Simulation summary

## LiSi3BO8 in P-1
G0W0@r2SCAN, before the exciton results
one-shot GW bandgap before subtracting the exciton binding energy: 9.43 eV

## InScN2 in P-3m1
r2SCAN+rVV10 results
ρ: 6.55 g/cm3
ΔE vs. competing phases: 79 meV per atom
cohesive energy (E_coh): 5.24 eV per atom

## Pt3Mg3Te4 in Cmmm, NM calculation
r²SCAN results
ρ: 7.46 g/cm3
cohesive energy (E_coh): 3.25 eV per atom
DOS at the Fermi level: 0.497 per eV per atom

## Al2SnO5 in C2/c
r2SCAN+rVV10 results
net magnetization: 0.0 μB per atom

## Zr3Co5Ni16 in P-43m, double counting: fixed, bands: r2scan, kelvin: 600
r2SCAN+DMFT at 600 K with a fixed double counting results
relative DMFT spectral weight of the magnetic ions at the poorer gap edge (taken as 0 for no gap or a gap set by a wide band): 0.00 %
average long-lived magnetic moment of the Co atoms from DMFT: 1.34 μ_B

## Al2ZnB2ON4 in C2/m
r²SCAN results
net magnetization: 0.0 μB per atom

## CoAl2Si in I4/mmm
r²SCAN results
enthalpy of formation: -0.3 eV per atom

## Co2SiPN4 in I-4
r²SCAN results
ρ: 4.95 g/cm3
ΔE vs. competing phases: 53 meV per atom
cohesive energy (E_coh): 5.08 eV per atom

## Sb2Si3S6 in I-43m
r2SCAN+rVV10 results
enthalpy of formation: -0.5 eV per atom

## RuNb2MgSe6 in Pmn2_1
r2SCAN+rVV10 results
cell volume per atom: 20 Å³ per atom

## Al3CuO6 in P-3m1
r²SCAN results
remark: the magnetic order is undecided
site magnetic moment (max.): 1.02 μ_B
volume magnetization μ_0M: 0.25 T
E(lowest non-FM order) − E(FM): 0.0 meV per magnetic atom

## CuLaO3 in Pm-3m
r2SCAN+U results
stabilization energy of the most stable spin configuration found, collinear or not, relative to the trial's own configuration: 0.0 meV per magnetic atom
energy gain of noncollinear order at fixed geometry: 0.0 meV per magnetic atom
energy lowering from the most stable collinear to a non-collinear spin structure: 0.0 meV per magnetic atom
energy lowering from the most stable planar or collinear to a non-coplanar spin structure: 0.0 meV per magnetic atom
energy of the FM state above the lowest magnetic order (collinear or noncollinear): 137 meV per magnetic atom
net magnetization after relaxing the spin orientations: 0.00 T

## AlZn2PN4 in Pmn2_1
r2SCAN+rVV10 results
calculated energy gap: 3.2 eV

## AuBO3 in P2_1/c, NM calculation
r²SCAN results
ρ: 6.68 g/cm3
cohesive energy (E_coh): 4.93 eV per atom

## ReWCN in P6_3/mmc
r²SCAN results
net magnetization: 0.0 μB per atom

## Al2Si2O9H4 in Cc
r2SCAN+rVV10 results
cell volume per atom: 9 Å³ per atom
lab value: volume = 9.63 Å³/atom (diffraction)

## In2CuGe2N5 in Pna2_1
r²SCAN results
net magnetization: 0.0 μB per atom

## SnMnAg2Te4 in I-42m
r2SCAN+rVV10 results
ρ: 5.77 g/cm3
ΔE vs. competing phases: 44 meV per atom
cohesive energy (E_coh): 3.13 eV per atom

## Cs2Fe2HfO11P2 in R3
HSE results
site magnetic moment (max.): 3.81 μ_B
volume magnetization μ_0M: 0.00 T
E(lowest non-FM order) − E(FM): -10 meV per magnetic atom

## AlFeCu2O5 in P2/c
r2SCAN+U results
enthalpy of formation: -1.7 eV per atom

## SnCuV2 in P4/nmm
r²SCAN results
enthalpy of formation: 0.0 eV per atom

## Al2GaNi4 in I4/mmm, (110) slab, NM calculation
r²SCAN results
E_vac − E_F: 4.9 eV

## IrTh2H3O2 in I4mm
r2SCAN+rVV10 results
shear modulus of elasticity: 57 GPa
E-modulus: 151 GPa

## KMgSb in P4/nmm
HSEsol results
net magnetization: 0.0 μB per atom